Al2Zn2Ti2Hf in Cm, No. 8, Cm chemical order, 70% hetero-pairs
functional: r2SCAN+SOC
remark: doubtful: it includes the strain energy of another functional's geometry
ΔE relative to the Cmmm configuration: -0.686 meV per atom

Ni2SiO4 spinel, uniaxial strain ε = -1.5% along [111]
functional: r2SCAN
magnetic moment per atom: 0.57 μ_B/atom

Ga2Ru3Mo3 in R3m, No. 160, (0001) plane strained biaxially by +3%, remaining dimensions unchanged
functional: PBEsol
calculated band gap Eg: 0.00 eV

BiLaPb2O6 in C2/m, No. 12
functional: SevenNet-0 (machine-learned potential)
remark: without LO-TO splitting
top zone-centre optical mode: 590 cm^-1

In3Sb2Te in P6_3/mmc, No. 194
functional: r2SCAN
cell volume per atom: 28.9 Å³ per atom

ZnSb2O6 in C2/m, No. 12, under 10 GPa
functional: PET-OMat-S (machine-learned potential)
cell volume per atom: 11.7 Å³ per atom
measured: ZnSb2O6 (P42/mnm) at ambient pressure: volume = 11.19 Å³/atom (diffraction)

C8H20Cl4Se2Sn in P2_1/c, No. 14, under 2 GPa
functional: r2SCAN+D3(BJ)
calculated band gap Eg: 3.08 eV

AlGaZnS4 in I-4, No. 82, -2.4% (001) biaxial strain
functional: r2SCAN
strain energy: 6.009 meV per atom
avg. in-plane stress (+ = tension): -1.926 GPa

Li3Ni2Au4 in C2/m, No. 12
functional: PET-OMat-S (machine-learned potential)
cell volume per atom: 14.7 Å³ per atom

VInO4-V, +1.6% (001) biaxial strain
functional: PET-OMAD-S (machine-learned potential)
strain energy: 4.449 meV per atom
avg. in-plane stress (+ = tension): 3.970 GPa

Zn2TlCsSb2 in P-3m1, No. 164
functional: TASK
electron effective mass: 0.24 m_e

Mn2Np in Fd-3m, No. 227
functional: LDA
remark: doubtful
magnetic moment per atom: 0.12 μ_B/atom
measured: Mn2Np (cubic Laves phase (MgCu2 type), Fd-3m): saturation moment per atom = 0.13 μB (magnetization)

TbNaTe2 in R-3m, No. 166
functional: PBEsol+SOC
highest spin moment of any atom: 5.652 Bohr magnetons
largest orbital moment magnitude on any atom: 1.393 Bohr magnetons

Pt3Ta2 in Immm, No. 71
functional: LDA
density of states within about 0.2 eV of the Fermi energy: 0.536 states/eV per atom

AgCuIn2S4 in C2
functional: r2SCAN
cell volume per atom: 22.8 Å³ per atom

Pd3W in Pm-3n, No. 223
functional: PBEsol
minimum optical phonon frequency ω_min at the Γ point (imaginary modes negative): 67.18 cm^-1

Pb3ZnPd4Sr2 in P-4m2, No. 115
functional: LAK
remark: doubtful: it includes the strain energy of another functional's geometry
ΔEf: -0.40 eV atom⁻¹

Hf2In2O7 in C2/m, No. 12, constrained to the Ga2Hf2O7 lattice
functional: r2SCAN
electron effective mass: 0.42 m_e

SrCaMgAl7 in P-4m2, at 4 GPa
functional: PET-OMat-S (machine-learned potential)
cell volume per atom: 20.9 Å³ per atom

Sn3NiAu3 in R-3, No. 148
functional: PET-OMat-S (machine-learned potential)
C11: 80.82 GPa
C12: 98.27 GPa
C13: 59.49 GPa
C33: 92.83 GPa
C44: 13.98 GPa

C24H12 in P21/c, at 1 GPa
functional: HSE06+D3(BJ)
remark: without LO-TO splitting
top zone-centre optical mode: 3249 cm^-1

cubic VCaO3
functional: PBEsol+DMFT
largest persistent d-electron local moment in the paramagnet: 0.333 Bohr magnetons
max. instantaneous d moment: 1.569 Bohr magnetons
quasiparticle mass enhancement: 1.571

Mg3Cd4S2Se5 in R3m, No. 160, (11-20) plane strained biaxially by +2.4%, remaining dimensions unchanged
functional: HSE06
calculated lowest direct band-gap energy E_dir: 1.118 eV
strain energy: 11.28 meV per atom
avg. in-plane stress (+ = tension): 3.606 GPa

AlSnFe in I4mm, No. 107
functional: r2SCAN+SOC
density of states within about 0.2 eV of the Fermi energy: 0.165 states/eV per atom
highest spin moment of any atom: 1.384 Bohr magnetons
largest orbital moment magnitude on any atom: 0.031 Bohr magnetons

RuGe2 in P4/mmm
functional: MACE-MPA-0 (machine-learned potential)
C44: 23.85 GPa
Hill-averaged Poisson ratio: 0.351
longitudinal wave speed cL in a polycrystal: 5.012 km s⁻¹
transverse wave speed cT in a polycrystalline solid: 2.403 km s⁻¹
Debye temperature (elastic): 317.9 K

RaSb2O6 in P-31m
functional: r2SCAN
remark: doubtful
hole effective mass (harmonic mean over directions): 1.942 m_e

K4NiO4 in C2/m, on the lattice of Rb4NiO4
functional: r2SCAN
⟨dNN⟩: 2.221 Å
average distance from the K site to its first coordination shell: 2.810 Å

YFe2GeP in I4mm, +1.2% uniaxial strain along [110]
functional: r2SCAN
density of states within about 0.2 eV of the Fermi energy: 0.504 states/eV per atom
strain energy: 1.728 meV per atom
uniaxial stress σ (positive in tension): 3.252 GPa

Nb2MnO6 in P4_2/mnm, No. 136
functional: PBEsol
ΔEf: -2.43 eV atom⁻¹

InAg3P2O8 in C2/m, No. 12, -1.5% (001) biaxial strain
functional: HSE06
cell volume per atom: 12.7 Å³ per atom

γ-MoC in P-6m2, No. 187, uniaxial strain ε = -1% along [1-100]
functional: MACE-MPA-0 (machine-learned potential)
cell volume per atom: 10.2 Å³ per atom

K2PbSnGeTe4 in Cm
functional: MS2
remark: doubtful: it includes the strain energy of another functional's geometry
ΔEf: -0.53 eV atom⁻¹